Compound; Space group; System; Functional; Remark; Result; measured
orthorhombic Ru2Ge3; -; -; DFT-LDA; -; mean atomic volume 14.7 Å^3/atom; volume 14.68 Å³/atom (diffraction)
CdC6H6O6N2·5H2O; C2/c; -; r²SCAN+rVV10; -; net magnetic moment μ 0.00 μB/atom; -
TaTe4 (tantalum tetratelluride); P4/mcc, #124; (100) facet; r2SCAN meta-GGA; -; electron work function 4.82 eV; -
Sr2Bi2Te5; P-3m1, #164; -; rev-vdW-DF2; -; net magnetic moment μ 0.00 μB/atom; -
TaRuPd2; P4/mmm, #123; (221) facet; r2SCAN meta-GGA; -; surface energy per unit area 2.37 J/m^2; -
monoclinic rubidium tantalate; -; -; HSE06 hybrid DFT; -; calculated lowest direct bandgap 5.27 eV; -
PrO(NO3); Aem2, #39; -; r²SCAN+D4; 4f levels left out; calculated band-gap energy 3.51 eV; -
YZn8Ti7F48; R-3, #148; -; r2SCAN meta-GGA; the magnetic order is undecided; net magnetic moment μ 0.02 μB/atom; -